Bi2InSb3Te9 (P3m1), neutral Te vacancy (site 4 of 9), 45-atom cell | PBE0 | theoretical widest gap near the Fermi level 1.003 eV | theoretical gap between filled and empty levels 1.003 eV
NiAs-type MgTe (P6_3/mmc), silicon replacing magnesium, 12.5% Si-doped | HISS | theoretical widest gap near the Fermi level 1.786 eV | theoretical gap between filled and empty levels 1.786 eV [measured: undoped MgTe (phase not stated): band gap 3.49 eV]
orthorhombic Al2 Ge1 O4 (Ama2), neutral vacant germanium site, cell size N_atoms = 42 | DD-r2SCANH (remark: doubtful) | theoretical widest gap near the Fermi level 3.513 eV
monoclinic Hf1 Mg2 N4 Zr1 (P2/m) | PBEsol | theoretical widest gap near the Fermi level 1.032 eV | theoretical gap between filled and empty levels 1.032 eV
monoclinic C1 K2 N2 (C2/m) | r2SCAN | theoretical widest gap near the Fermi level 3.865 eV | theoretical gap between filled and empty levels 3.865 eV
CsRhSe2 (P-3m1), neutral Rh interstitial, 36-atom cell | HSEsol | theoretical widest gap near the Fermi level 1.038 eV | theoretical gap between filled and empty levels 1.038 eV | net spin moment of the cell 1 μB | largest spin moment on one atom 0.599 μB
trigonal Ac1 Hg1 I1 O6 (P312), neutral actinium self-interstitial, cell size N_atoms = 27 | PBEsol (remark: doubtful) | theoretical widest gap near the Fermi level 1.020 eV
monoclinic F8 Sn3 (P2_1/c), indium replacing tin (6-fold site), 1 in every 12 substituted | r2SCAN | theoretical widest gap near the Fermi level 3.673 eV | theoretical gap between filled and empty levels 0.000 eV
monoclinic Ga8 S1 Se4 Te3 (Pm), neutral vacant tellurium site (site 3 of 3), cell size N_atoms = 32 | DD-r2SCANH | theoretical widest gap near the Fermi level 1.049 eV | theoretical gap between filled and empty levels 1.049 eV
hexagonal Ca1 Mo6 Te6 (P-6), neutral vacant tellurium site (site 2 of 2), cell size N_atoms = 26 | HSE12s | theoretical widest gap near the Fermi level 0.280 eV | theoretical gap between filled and empty levels 0.280 eV
tetragonal Cu1 In1 Si1 Te4 (I-4), zinc replacing copper, 1 in every 5 substituted | HSE06 | theoretical widest gap near the Fermi level 1.569 eV | theoretical gap between filled and empty levels 0.000 eV
hexagonal Ag1 As2 Cu1 Sr2 (P-6m2), neutral antisite silver on the copper sublattice, cell size N_atoms = 24 | CAM-B3LYP | theoretical widest gap near the Fermi level 3.049 eV | theoretical gap between filled and empty levels 3.049 eV
chalcopyrite MgSiAs2 (I-42d) | HLE17 | theoretical widest gap near the Fermi level 1.867 eV | theoretical gap between filled and empty levels 1.867 eV [measured: band gap 1.83 eV]
chalcopyrite ZnGeSb2, cadmium replacing zinc, 1 in every 8 substituted | HISS | theoretical widest gap near the Fermi level 0.839 eV | theoretical gap between filled and empty levels 0.839 eV
Ba2SrB2O6 (R-3m), Ga substituting for B, 1 in 8 | r2SCAN0 | theoretical widest gap near the Fermi level 5.923 eV | theoretical gap between filled and empty levels 5.923 eV
rhombohedral C1 Cd1 N2 (R-3m), chromium replacing cadmium, 1 in every 8 substituted | BEEF-vdW | theoretical widest gap near the Fermi level 1.161 eV | theoretical gap between filled and empty levels 0.000 eV